{"formula": "CsGeI₃", "sg": "Pnma", "observed": "CsGeI3 (R3m): volume 42.79 Å³/atom (293 K, diffraction)", "xc": "MACE-MPA-0 (machine-learned potential)", "volume per atom [Å^3/atom]": 44}
{"formula": "Ga3AlO6", "sg": "Cm", "xc": "GFN1-xTB (tight binding)", "volume per atom [Å^3/atom]": 11}
{"formula": "CdZnSe₂", "sg": "P3m1", "xc": "DFT-LDA", "volume per atom [Å^3/atom]": 24}
{"formula": "Bi₂RuFeO₆", "sg": "R3", "case": "ε_biax = -4.5% in the (0001) plane", "xc": "SevenNet-l3i5 (machine-learned potential)", "volume per atom [Å^3/atom]": 12}
{"formula": "YGaAl₂N₄", "sg": "P2/m", "xc": "DFT (PBEsol)", "volume per atom [Å^3/atom]": 10}
{"formula": "SnSi₂Ge₃", "sg": "Imm2", "case": "ε_biax = +1.2% in the (001) plane", "xc": "GFN1-xTB (tight binding)", "volume per atom [Å^3/atom]": 25}
{"formula": "PbSiC2", "sg": "R3m", "xc": "DFT-LDA", "volume per atom [Å^3/atom]": 14}
{"formula": "phenacite-type Ge₃N₄", "case": "ε_biax = +3% in the (0001) plane", "xc": "DFT (PBEsol)", "volume per atom [Å^3/atom]": 13}
{"formula": "CdMgBr₂I₂", "sg": "Pmm2", "xc": "MACE-MPA-0+D3(BJ) (machine-learned potential)", "volume per atom [Å^3/atom]": 36}
{"formula": "KSrHfBiO6", "sg": "P42/mmc", "xc": "DFT (PBEsol)", "volume per atom [Å^3/atom]": 14}
{"formula": "Li5Nb4O8", "sg": "F-43m", "xc": "SevenNet-l3i5 (machine-learned potential)", "remark": "doubtful: the cells may differ in a second way, such as a distortion that only some of them made, so their differences needn't come from the stated change", "volume per atom [Å^3/atom]": 10}
{"formula": "α-quartz SiO2", "sg": "P3221", "observed": "volume 12.58 Å³/atom (diffraction)", "xc": "DFT-LDA", "volume per atom [Å^3/atom]": 12}